compound  symmetry  case  theory  remark  result  experimental value
beta-gold monoselenide  -  (010) facet, t<sub>film</sub> = 5.6 Å  GGA-PBEsol  -  E<sub>vac</sub> − E<sub>F</sub> 4.82 eV  -
W<sub>3</sub>Mo intermetallic  R-3m, rhombohedral  -  MACE-MPA-0 (machine-learned potential)  -  formation enthalpy 0.00 eV/atom  -
Na2Zn  I4/mcm  (101) surface, 11.2 Å film  r²SCAN  doubtful: it includes the strain energy of another functional's geometry  surface energy per unit area 0.29 J m⁻²  -
sodium hydride (Na<sub>2</sub>H)  P-3m1, trigonal  neutral missing H atom, 27-atom cell, H-rich growth conditions  PET-OMAD-S (machine-learned potential)  -  E<sub>f</sub> 0.43 eV  -
InGaAsSb  R3m, rhombohedral  (11-20) facet, t<sub>film</sub> = 4.3 Å  DFT-LDA  -  VBM depth below vacuum 5.22 eV  -
BiSbSeTe<sub>2</sub>  C2/m, monoclinic  -  rSCAN  doubtful: the gap is so narrow that the bands may be crossed or inverted  calculated band gap E<sub>g</sub> 0.08 eV  -
NaMgF3  Pnma  (001) surface, 10.7 Å film  r²SCAN  -  VBM depth below vacuum 8.40 eV  -
Zn4CdSSe2Te2  Cm  -  HSE06@PBE  -  calculated band gap E<sub>g</sub> 1.58 eV  -
vanadium aluminum carbide MAX phase  -  -  PW91  -  D(E) averaged from about 0.4 eV below to about 0.4 eV above E<sub>F</sub> 0.551 states/eV per atom  -
TaNb2C3  R32  -  AM05  -  calculated band gap E<sub>g</sub> 0.00 eV  -
chalcopyrite magnesium silicon nitride  -  (110) facet, t<sub>film</sub> = 8.1 Å  HSE06@PBE  -  calculated smallest valence-to-conduction band gap at the same k-point 3.989 eV  MgSiN2 (Pna21): smallest direct gap 6.35 eV (film, optical transmittance)
FeB-type YNi  -  (001) facet, t<sub>film</sub> = 5.4 Å  GGA-PBEsol  -  nearest-neighbor distance averaged over all atoms 2.522 Å; geometric slab thickness excluding atomic radii 4.080 Å; shortest interatomic contact 2.447 Å  -
Sr3VRuO7  I4mm  neutral V interstitial, 24-atom cell, from the pure elements  vdW-DF-C09  doubtful: it includes the strain energy of another functional's geometry  E<sub>f</sub> 3.97 eV  -
Cd8SeSTe6  Cm  -  GGA-PBEsol  -  calculated band gap E<sub>g</sub> 0.37 eV  -
HfZrSiGeO<sub>8</sub>  I-4, tetragonal  Zr-site Nb, 1 out of 4  GGA-PBE  -  unit-cell edge length a 4.837 Å; cell length c 10.56 Å; average distance from the impurity site to the 8 nearest atoms 2.190 Å; relative change in volume per atom -0.645 %  -
Ti<sub>4</sub>N<sub>4</sub>Cl<sub>3</sub>Br  Fmm2, orthorhombic  ultrathin sheet, 1 monolayer  vdW-DF2  doubtful  VBM depth below vacuum 6.84 eV  -
magnesium zinc oxide (MgZnO<sub>2</sub>)  P3m1, trigonal  Mg-site Sb (site 1 of 3), 1 out of 9  DFT-LDA  -  unit-cell edge length a 3.265 Å; cell length c 15.44 Å; average distance from the impurity site to the 4 nearest atoms 2.190 Å; relative change in volume per atom 3.583 %  -
TaSn2S3Se3  Cm  sheet, 1 layer  DFT-LDA  -  D(E) averaged from about 0.2 eV below to about 0.2 eV above E<sub>F</sub> 0.198 states/eV per atom  -
lithium titanium oxide (LiTiO<sub>2</sub>)  P4/mmm, tetragonal  -  GGA-PBEsol  -  D(E) averaged from about 0.2 eV below to about 0.2 eV above E<sub>F</sub> 0.271 states/eV per atom; average Fermi velocity 5.702 10⁵ m/s  -
TiSi  Cmmm  (010) surface, 10.3 Å film  GGA-PBEsol  -  nearest-neighbor distance averaged over all atoms 2.622 Å; geometric slab thickness excluding atomic radii 8.317 Å; shortest interatomic contact 2.621 Å  -
TaNbAl6  P4/mmm  -  GGA-PBE  -  unit-cell edge length a 3.854 Å; cell length c 8.601 Å  -
LaB<sub>6</sub> (lanthanum hexaboride)  Pm-3m, cubic  La-site Zr, 1 out of 4  LAK  doubtful: it includes the strain energy of another functional's geometry  energy of substitution 3.18 eV  -
HgSe (mercury selenide)  R3m, rhombohedral  biaxially strained by -1.2% in the (111) plane  r²SCAN+D3(BJ)-ATM  -  calculated electronic gap between occupied and empty levels 0.000 eV  -
In3GaAl3As7  Cm  Ge substituting for As (site 3 of 7), 1 in 21  GGA-PBEsol  -  unit-cell edge length a 7.151 Å; unit cell dimension b 4.127 Å; cell length c 23.92 Å; average distance from the impurity site to the 4 nearest atoms 2.468 Å; relative change in volume per atom 0.085 %  -
GeBi2Te4  -  neutral Te vacancy (3-fold site) in a sheet, 28-atom cell  GGA-PBE  doubtful  VBM depth below vacuum 4.68 eV  -
nickel niobium sulfide (NiNb<sub>2</sub>S<sub>5</sub>)  Cmcm, orthorhombic  -  PBE+D3(BJ)  -  formation enthalpy -1.01 eV/atom  -
Si<sub>3</sub>CO<sub>8</sub>  C2, monoclinic  neutral missing O atom (site 1 of 4), 24 atoms per supercell  PBE0@PBE  -  calculated widest band gap in the vicinity of the Fermi level 7.995 eV; calculated electronic gap between occupied and empty levels 7.995 eV  -
Ag (silver)  -  (0001)-oriented film, ~7 Å thick  r²SCAN  -  E<sub>vac</sub> − E<sub>F</sub> 4.45 eV  -
TiCrBr<sub>3</sub>Cl<sub>3</sub>  -  ultrathin sheet  DFT-LDA  -  net magnetic moment μ 0.50 μ_B/atom  -
ruthenium nickel silicide (RuNiSi<sub>4</sub>)  P4/mmm, tetragonal  (101) facet, t<sub>film</sub> = 12.7 Å  GGA-PBEsol  -  E<sub>vac</sub> − E<sub>F</sub> 5.04 eV  -
LaIn<sub>3</sub> intermetallic  Pm-3m, cubic  (111) facet, t<sub>film</sub> = 5.4 Å  GGA-PBEsol  -  surface energy per unit area 0.84 J m⁻²  -
NiCu<sub>2</sub>Al intermetallic  F-43m, cubic  -  r²SCAN  without LO-TO splitting  top zone-centre optical mode 318 cm⁻¹  -